Simulation summary

We ran DD-r2SCANH on Pb4Cd2S3Se3 (C2/m, monoclinic) and found that its theoretical band gap is 1.04 eV.

When Ga3BNSb3 (Cm, monoclinic) is calculated with v2-sregTM, the density of states within about 0.2 eV of the Fermi level is 0.232 states/eV per atom.

When Mo4CuAl3 (P3m1, trigonal) is calculated with HISS+SOC, the density of states within about 0.2 eV of the Fermi level is 0.500 states/eV per atom.

We ran DFT (PBEsol) on Sc3Tl2InS6 (C2/m) and found that its theoretical band gap is 0.47 eV.

When SnSi5C4Ge2 (P3m1, trigonal) is calculated with GFN1-xTB (tight binding) (remark: without LO-TO splitting), the highest zone-center phonon is 800 cm⁻¹.

We ran DFT-LDA on HfTi2AlB (P4/mmm, tetragonal) (on the lattice of HfTi2InB) and found that its density of states within about 0.2 eV of the Fermi level is 0.630 states/eV per atom.

We ran DFT (PBEsol) on Si4GeSn3 (Cm, monoclinic) (-2% uniaxial strain along [100]) (remark: without LO-TO splitting) and found that its highest zone-center phonon is 421 cm⁻¹.

We ran HISS on fcc Cu (-2% uniaxial strain along [001]) and found that its theoretical band gap is 0.00 eV. Measurements on unstrained Cu (Fm-3m) find a band gap of 0 eV (a metal, no gap).

When Cd2Zn3S3Se2 (R3m) is calculated with DFT (PBEsol) (remark: doubtful), the mean electronic relative permittivity is 6.869, the mean lattice thermal conductivity at 300 K is 5.102 W/(m K), the lattice thermal conductivity across the c axis at 300 K is 5.747 W/(m K), the lattice thermal conductivity along the c axis at 300 K is 3.813 W/(m K), the mean lattice thermal conductivity at 300 K with a single isotope of each element is 5.221 W/(m K) and the long-wavelength refractive index (mean over directions) is 2.621.

When CaCuGe (P63/mmc, hexagonal) is calculated with HSE06 hybrid DFT, the volume is 20.9 Å³ per atom. Experiment gives CaCuGe (Pna21) a volume of 19.46 Å³/atom (diffraction).

We ran HSE06 hybrid DFT on YRhPdIn (F-43m, cubic) and found that its density of states within about 0.2 eV of the Fermi level is 0.559 states/eV per atom, its mean Fermi velocity is 5.802 10⁵ m/s, its elastic constant C11 is 112.3 GPa, its elastic constant C12 is 127.6 GPa and its elastic constant C44 is 48.99 GPa.

When HfZrS4 (P-3m1, trigonal) (+0.75% biaxial strain in the (0001) plane) is calculated with MACE-MPA-0+D3(BJ) (machine-learned potential), the energy relative to the unstrained cell is 1.378 meV/atom and the mean in-plane stress, positive in tension is 1.322 GPa.

When Mg2ZnO3 (Immm, orthorhombic) is calculated with r2SCAN+D3(BJ), the formation energy is -2.55 eV per atom.

When In2Al3As3P2 (Imm2) (at 6 GPa) is calculated with r2SCAN meta-GGA (remark: without LO-TO splitting), the highest zone-center phonon is 448 cm⁻¹.

When Mg2HfIn (P4/mmm) is calculated with DFT-LDA, the volume is 19.9 Å³ per atom.

When TaNbMo2C3 (R3m, rhombohedral) is calculated with HSE06 hybrid DFT, the density of states within about 0.2 eV of the Fermi level is 0.381 states/eV per atom.

When CsK2InCl6 (R3, rhombohedral) (-2% biaxial strain in the (0001) plane) is calculated with AM05, the theoretical band gap is 3.80 eV.

When InGaN2 (R3m, rhombohedral) is calculated with HSE06 hybrid DFT, the theoretical smallest direct gap is 1.183 eV. In experiments on In0.5Ga0.5N (alloy, wurtzite, P63mc), the band gap is 1.75 eV (film, 295 K, optical absorption).

When Sn2SiC (P3m1, trigonal) (-1% uniaxial strain along [0001]) is calculated with HSE06 hybrid DFT, the lowest optical phonon at the zone centre (negative if imaginary) is 57.56 cm⁻¹.

We ran SCAN on Cs2SrSn2S4 (C2/m, monoclinic) (remark: doubtful: it includes the strain energy of another functional's geometry) and found that its formation energy is -1.27 eV per atom.

We ran r2SCAN meta-GGA on SrPbSe2 (P4/mmm, tetragonal) and found that its electron effective mass is 0.17 electron masses.

We ran PET-OMat-S+D3(BJ) (machine-learned potential) on BaAg2SiSe2S2 (Fmm2, orthorhombic) and found that its highest zone-centre vibration of the computed cell is 511.5 cm⁻¹.

When merenskyite (PdTe2) (-2.25% uniaxial strain along [0001]) is calculated with AM05 (remark: doubtful: the differences between the cells may be largely numerical noise or rounding), the lowest optical phonon at the zone centre (negative if imaginary) is 66.65 cm⁻¹.

We ran r2SCAN meta-GGA on Mg2Ga3AlO8 (R3m, rhombohedral) (-2.25% biaxial strain in the (0001) plane) and found that its volume is 9.7 Å³ per atom.

We ran DFT (PBEsol) on SnGe2SiSe8 (P-4, tetragonal) (remark: without LO-TO splitting) and found that its highest zone-center phonon is 429 cm⁻¹.

When InGeScTe3 (C2, monoclinic) is calculated with MACE-MPA-0 (machine-learned potential) (remark: doubtful: it relaxed to a cell whose proportions differ from the given one's by over 8%), the highest zone-centre vibration of the computed cell is 182.5 cm⁻¹.

We ran r2SCAN meta-GGA on Hf2Ti2O (P4/mmm) and found that its density of states within about 0.2 eV of the Fermi level is 0.712 states/eV per atom.

We ran optB86b-vdW on LiRh2Mg (Fm-3m, cubic) and found that its elastic constant C44 is 60.66 GPa and its Poisson's ratio (Hill average) is 0.372.

We ran DFT-LDA on KLaSeTe (R3m, rhombohedral) and found that its formation energy is -1.63 eV per atom.

When CaZnGe (P63/mmc, hexagonal) (on the lattice of CaZnSi) is calculated with HSE06 hybrid DFT, the density of states within about 0.2 eV of the Fermi level is 0.144 states/eV per atom.

When ScZrCu2 (P4mm, tetragonal) is calculated with DFT (PBEsol), the elastic constant C13 is 87.45 GPa, the elastic constant C33 is 143.1 GPa, the elastic constant C44 is 63.80 GPa, the Poisson's ratio (Hill average) is 0.310, the longitudinal speed of sound in a polycrystal is 5.050 km/s and the transverse speed of sound in a polycrystal is 2.651 km/s.

We ran r2SCAN meta-GGA on MnNiCu2 (I4/mmm, tetragonal) and found that its density of states within about 0.2 eV of the Fermi level is 0.377 states/eV per atom, its mean Fermi velocity is 6.020 10⁵ m/s, its spin polarisation near the Fermi level is -20.47 % and its largest spin moment on one atom is 3.832 μB.